First-principles data

We ran PBEsol+SOC on B8 MgTe and found that its calculated smallest direct gap is 1.571 eV. As measured, MgTe (zincblende, F-43m) has a band gap of 3.4 eV (direct, low temperature).
When monoclinic ScSb3Se4Te2 (Pm) is calculated with r²SCAN+rVV10, the calculated smallest direct gap is 0.882 eV.
When MgZnO2 (P4/mmm) (at 15 GPa) is calculated with HSE06, the calculated smallest direct gap is 5.266 eV. In experiments on MgZnO2 (alloy, P63mc), the band gap is 4.5 eV (film).
When orthorhombic Ca3VN3 (Cmcm) is calculated with SCAN, the calculated smallest direct gap is 1.215 eV.